Computed values

Within PBEsol, orthorhombic Ag₃Sn₅ (space group Pmmm) (remark: doubtful) is found to have a density of states within about 0.2 eV of the Fermi level of 0.334 states/eV per atom.

trigonal CoNi₃Sn₂ (space group P3̄m1) (-1.2% biaxial strain in the (0001) plane) was studied in BEEF-vdW, where its density of states within about 0.2 eV of the Fermi level equals 0.657 states/eV per atom.

Within r2SCAN, monoclinic Cu₂ZnGeSe₃Te (space group Cm) (on the lattice of Cu2ZnSnSe3Te) is found to have a density of states within about 0.2 eV of the Fermi level of 0.062 states/eV per atom.

Within PBEsol, tetragonal Cr₃FeS₄ (space group I4̄2m) (on the lattice of Cu3FeS4) (remark: doubtful) is found to have a density of states within about 0.2 eV of the Fermi level of 0.888 states/eV per atom, a spin polarisation near the Fermi level of 31.49 % and a largest spin moment on one atom of 2.681 μB.

tetragonal Zr₄NbN₄ (space group I4/m) was studied in r2SCAN+rVV10, where its density of states within about 0.2 eV of the Fermi level equals 0.313 states/eV per atom.

hexagonal CoTiAl₆ (space group P6̄m2) (on the lattice of CoCuAl6) was studied in SCAN, where its density of states within about 0.2 eV of the Fermi level equals 0.366 states/eV per atom.

Within r2SCAN, orthorhombic BaMn₃O₄ (space group Cmmm) (on the lattice of BaCu3O4) is found to have a density of states within about 0.2 eV of the Fermi level of 0.355 states/eV per atom, a spin polarisation near the Fermi level of -28.88 % and a largest spin moment on one atom of 3.811 μB.

Within PBEsol, HgVF6 (space group R-3) is found to have a density of states within about 0.2 eV of the Fermi level of 0.746 states/eV per atom, a spin polarisation near the Fermi level of 99.98 % and a largest spin moment on one atom of 0.902 μB.

Within r2SCAN+D3(BJ), orthorhombic Ta₃NbW₂Ag₂ (space group Pmm2) (at 3 GPa) is found to have a density of states within about 0.2 eV of the Fermi level of 0.785 states/eV per atom.

Ta2In2C (space group R-3m) was studied in r2SCAN, where its density of states within about 0.2 eV of the Fermi level equals 0.354 states/eV per atom.

CsMoSeO6 (space group P312) was studied in HSE06, where its density of states within about 0.2 eV of the Fermi level equals 0.133 states/eV per atom.

tetragonal AgIn (space group P4mm) (started as Cmm2) was studied in r2SCAN, where its density of states within about 0.2 eV of the Fermi level equals 0.377 states/eV per atom and its energy relative to the P4mm structure equals -0.960 meV/atom.

Within TASK, trigonal CdSnS (space group P3m1) is found to have a density of states within about 0.2 eV of the Fermi level of 0.286 states/eV per atom and a mean Fermi velocity of 7.555 10⁵ m/s.

tetragonal Eu₂Zn₇Al (space group P4̄m2) was studied in HSE06 (remark: doubtful), where its density of states within about 0.2 eV of the Fermi level equals 0.470 states/eV per atom and its spin polarisation near the Fermi level equals -1.47 %.

Ti3Sn (space group Pm-3m) (-1.6% biaxial strain in the (001) plane) was studied in vdW-DF2 (remark: doubtful: the average over energy may be far from the value at the Fermi level itself, and can even change the other way), where its density of states within about 0.2 eV of the Fermi level equals 1.605 states/eV per atom.

L10 NiPt (space group P4/mmm) (-1.2% biaxial strain in the (100) plane) was studied in r2SCAN+SOC, where its density of states within about 0.2 eV of the Fermi level equals 0.997 states/eV per atom, its largest spin moment on one atom equals 0.845 μB and its largest orbital moment on one atom, in size equals 0.064 μB. As measured, unstrained Ni0.5Pt0.5 (alloy, Fm-3m) has an ordered moment of 0.28 μB (for Ni, magnetic diffuse neutron scattering).

Within r2SCAN+D3(BJ)-ATM, TiRhPtCu (space group Pmmm) is found to have a density of states within about 0.2 eV of the Fermi level of 0.199 states/eV per atom and a mean Fermi velocity of 4.233 10⁵ m/s.

1T-platinum diselenide (space group P3̄m1) (+3.6% shear strain between [1-100] and [11-20]) was studied in OFR2, where its density of states within about 0.2 eV of the Fermi level equals 0.187 states/eV per atom and its mean Fermi velocity equals 3.510 10⁵ m/s.

V5RuGe2 (space group P-4m2) (-0.8% uniaxial strain along [100]) was studied in WC, where its density of states within about 0.2 eV of the Fermi level equals 0.557 states/eV per atom.

cubic ReRu₂Sb (space group Fm3̄m) (on the lattice of MnRu2Sb) was studied in PBEsol, where its density of states within about 0.2 eV of the Fermi level equals 1.472 states/eV per atom, its mean Fermi velocity equals 2.551 10⁵ m/s, its spin polarisation near the Fermi level equals 33.69 %, its elastic constant C11 equals 81.05 GPa, its elastic constant C12 equals 421.2 GPa and its elastic constant C44 equals 95.08 GPa.

Within PBEsol+D3(BJ), Sn2S3Te (space group P3m1) (-3% uniaxial strain along [1-100]) is found to have a density of states within about 0.2 eV of the Fermi level of 0.288 states/eV per atom.

tetragonal InPd₆Te (space group P4/mmm) (+1% uniaxial strain along [110]) was studied in r2SCAN, where its density of states within about 0.2 eV of the Fermi level equals 0.454 states/eV per atom, its energy relative to the unstrained cell equals 0.622 meV/atom and its uniaxial stress, positive in tension equals 1.178 GPa.

Y5SeP4 (space group R-3m) (on the lattice of Sc5SeP4) was studied in HSE06, where its density of states within about 0.2 eV of the Fermi level equals 0.138 states/eV per atom.

hexagonal GaAlBi₂ (space group P6₃mc) was studied in mTASK (remark: doubtful), where its density of states within about 0.2 eV of the Fermi level equals 0.272 states/eV per atom.